Calculations on orthorhombic CoPd₃Si₈ [Cmmm, #65] (on the lattice of CoNi3Si8) with LAK yield a DOS within ~0.4 eV of E_F of 0.112 states/eV per atom. Calculations on orthorhombic AgInBi₂ [Immm, #71] (+2% biaxial strain in the (001) plane) with PET-OMAD-S (machine-learned potential) yield an average volume per atom of 27 A^3/atom. Calculations on an ultrathin sheet of SnV₂S₆ (on the lattice of SnPt2S6) with PBE yield a net magnetic moment μ of 0.2 Bohr magnetons per atom. With r2SCAN, we obtain for monoclinic NaCrSe₂ [C2/m, #12] (remark: not the ground state) a net magnetic moment μ of 0.0 Bohr magnetons per atom. Measurements on NaCrSe2 (R-3m) find a saturation moment per atom of 0.75 μB (single crystal, in a saturating field, 2 K, SQUID magnetometry). Calculations on cubic BaZrO₃ (+2.25% shear strain between [001] and [110]) with LAK yield an E_strained − E_unstrained of 2.213 meV/atom and a shear stress component of 2.068 GPa. Calculations on anatase HfO₂ [I4₁/amd, #141] (-0.5% biaxial strain in the (001) plane) with PBEsol yield an average volume per atom of 14 A^3/atom. Measurements on unstrained HfO2 (P21/c) find a volume of 11.53 Å³/atom (diffraction). Calculations on monoclinic WSiC₂ [Cm, #8] with PBEsol yield a ⟨d_NN⟩ (W site, 4-fold coordination) of 2.058 Å. With r2SCAN, we obtain for hcp Y [P6₃/mmc, #194] (at 6 GPa) a DOS within ~0.2 eV of E_F of 1.725 states/eV per atom. Calculations on cubic K₂TlScBr₆ [Fm-3m, #225] (at 2 GPa) with PBEsol yield a harmonic mean of the directional hole effective masses of 0.497 m0. Calculations on ferroelectric LiNbO3 [R3c] with PBE yield a ΔH_f of -2.6 eV per atom. In the lab, it shows a formation enthalpy of -1365.2 kJ/mol (hexagonal, 298 K). Calculations on hexagonal TaNbN₂ [P-6m2, #187] with LDA yield a DOS within ~0.2 eV of E_F of 0.080 states/eV per atom. With GLLB-SC, we obtain for monoclinic Zr₃Si₃N₈ [C2, #5] an effective mass of electrons of 0.77 m0. Calculations on tetragonal SiTe₂ [I-42d, #122] with revPBE yield a harmonic mean of the directional hole effective masses of 0.485 m0. With RPBE, we obtain for L12 MnZn₃ (no spin) (remark: doubtful) a DOS within ~0.4 eV of E_F of 0.918 states/eV per atom. Calculations on tetragonal Li₆O₂ClBr [P4/mmm, #123] (+2% biaxial strain in the (001) plane, other dimensions held) with r2SCAN yield a frequency of the lowest Γ-point optical mode (negative values denote imaginary frequencies) of 103.4 1/cm. With PBEsol, we obtain for orthorhombic AgLi₂F₃ [Immm, #71] (at 4.5 GPa) a computed E_g^dir of 2.467 eV. Calculations on CuZr [Pm-3m] with r2SCAN (remark: doubtful) yield a net magnetic moment μ of 0.4 Bohr magnetons per atom. With PBEsol, we obtain for trigonal InGa₂ScN₄ [P3m1, #156] (+0.5% uniaxial strain along [0001]) a computed E_g^dir of 1.100 eV. With PBE+rVV10L, we obtain for orthorhombic CoGe₂ [Cmce, #64] a DOS within ~0.4 eV of E_F of 0.407 states/eV per atom. Calculations on tetragonal Ti₂CO₂ [I-4m2, #119] (+2% uniaxial strain along [100]) with r2SCAN yield an E_strained − E_unstrained of 3.003 meV/atom and a uniaxial stress (tension positive) of 3.545 GPa. With PBEsol, we obtain for rock-salt SrTe a Poisson's ratio from the Hill-averaged bulk and shear moduli of 0.246, a longitudinal sound velocity v_l (polycrystalline) of 3.622 km s⁻¹, a polycrystalline transverse sound velocity of 2.103 km s⁻¹ and a Debye temperature (elastic) of 210.4 K. With r2SCAN, we obtain for RbLiMgF4 [P4/mmm] (at 2 GPa) an effective mass of electrons of 0.58 m0. Calculations on tetragonal Ca₂Sb [I4/mmm, #139] (on the lattice of Ca2Bi) with PBE (remark: doubtful) yield a C44 of 22.21 GPa, a Poisson's ratio from the Hill-averaged bulk and shear moduli of 0.180, a longitudinal sound velocity v_l (polycrystalline) of 4.210 km s⁻¹, a polycrystalline transverse sound velocity of 2.630 km s⁻¹ and a Debye temperature (elastic) of 267.2 K. Calculations on TiS [P-6m2] with GFN1-xTB (tight binding) yield a frequency of the lowest Γ-point optical mode (negative values denote imaginary frequencies) of 242.8 1/cm. With PBEsol, we obtain for tetragonal Zn₃S₂Te [I-4m2, #119] an average volume per atom of 22 A^3/atom. With LDA, we obtain for tetragonal ZrTi₃N₄ [P4/mmm, #123] a DOS within ~0.4 eV of E_F of 0.412 states/eV per atom. With LAK, we obtain for orthorhombic MoP [Cmcm, #63] a DOS within ~0.2 eV of E_F of 0.553 states/eV per atom and an average band velocity magnitude at E_F of 5.402 10⁵ m/s. Calculations on monoclinic InGa₃As₂Sb₂ [Pm, #6] (-2% biaxial strain in the (001) plane) with PBEsol yield an average volume per atom of 26 A^3/atom. Calculations on tetragonal LaRu₂P₂ [I4/mmm, #139] (-1.2% biaxial strain in the (110) plane) with WC yield a DOS within ~0.2 eV of E_F of 0.491 states/eV per atom, an E_strained − E_unstrained of 4.454 meV/atom and a mean in-plane stress (negative in compression) of -3.474 GPa. With PET-OMAD-S (machine-learned potential), we obtain for Ge7Si [P3m1] (-2.25% uniaxial strain along [11-20]) an E_strained − E_unstrained of 4.160 meV/atom and a uniaxial stress (tension positive) of -2.649 GPa. With PET-OMAD-S (machine-learned potential), we obtain for hexagonal WSi₂ [P6/mmm, #191] an energy difference ΔE with respect to the P6222 phase of 639.2 meV/atom. With r2SCAN, we obtain for an ultrathin sheet of Bi₂Te₂Se (+1.5% biaxial strain in its plane) an ionization potential of 5.8 eV.